Simulation summary

| Crystal | Symmetry | Case | observed | Functional | Result |
|---|---|---|---|---|---|
| GaS | R-3m | - | a = 3.605, c = 23.45 Å (3-layer polytype, powder X-ray diffraction); GaS (hexagonal (lamellar), P63/mmc): density 3.86 g/cm³ | PBE+D3(BJ) | cell parameter a 3.597 Å; cell length c 23.03 Å; theoretical density 3.930 g/cm³; nearest-neighbor distance averaged over all atoms 2.343 Å; average interlayer spacing 7.676 Å |
| L11 CuNi | - | - | - | PBEsol | cell parameter a 2.474 Å; cell length c 12.20 Å; theoretical density 9.419 g/cm³; nearest-neighbor distance averaged over all atoms 2.474 Å; minimum nearest-neighbour distance 2.474 Å |
| Mg2N4SiSn | I-4 | Cu dopant on a Mg site (site 1 of 2), substitution level 1/8 | - | PBEsol | cell parameter a 4.704 Å; cell length c 8.753 Å; average distance from the impurity site to the 4 nearest atoms 2.080 Å; volumetric strain based on volume per atom -0.773 % |
| CdZnSe2 | P3m1 | - | - | PBEsol | cell parameter a 4.128 Å; cell length c 13.69 Å |
| KO3Ta | Pm-3m | N dopant on an O site, substitution level 1/24 | - | PBEsol | cell parameter a 3.998 Å; average distance from the impurity site to the 2 nearest atoms 2.015 Å; volumetric strain based on volume per atom 0.560 % |
| Hf4S5Se3 | Cm | - | - | PBE+D3(BJ) | cell parameter a 12.63 Å; length of lattice vector b 7.295 Å; cell length c 5.924 Å; theoretical density 6.762 g/cm³; nearest-neighbor distance averaged over all atoms 2.570 Å; angle β between the conventional lattice vectors a and c 90.64 degrees |
| Cr2GaC MAX phase | P63/mmc | - | a = 2.88, c = 12.61 Å | r2SCAN | cell parameter a 2.854 Å; cell length c 12.40 Å |
| 2H-MoS2 | P63/mmc | P substituting for S, under +1% of biaxial strain in the (0001) plane, 1 in 16 | - | PBE+D3(BJ) | cell parameter a 3.179 Å; cell length c 11.81 Å; average distance from the impurity site to the 3 nearest atoms 2.415 Å; volumetric strain based on volume per atom -1.817 % |